According to optB88-vdW, gallium monophosphide (GaP) (space group #36) has a volume of 21.3 Å3/atom. Experiment gives GaP (F-43m) a volume of 20.24 Å³/atom (diffraction).
According to PBEsol+D3(BJ), Ba3Zn3SbAs2H3 (space group R3) has a volume of 19.8 Å3/atom.
At the PET-MAD-S 1.6 (machine-learned potential) level, In3SbAs2 (space group #119) shows a volume of 30.5 Å3/atom.
At the DFT (LDA) level, WHfTiO6 (space group P312) shows a volume of 10.8 Å3/atom.
According to GAM, BaRaSe2 (space group #123) (1 + 1 superlattice) has a volume of 40.5 Å3/atom.
At the DFT (LDA) level, Nb4AuC2S (space group #187) shows a volume of 14.0 Å3/atom.
According to DFT-HSE06, BaPdPt2O6 (space group #65) has a volume of 12.7 Å3/atom.
At the PBEsol0+SOC level, Ba4SbICl4 (space group #8) shows a volume of 37.3 Å3/atom.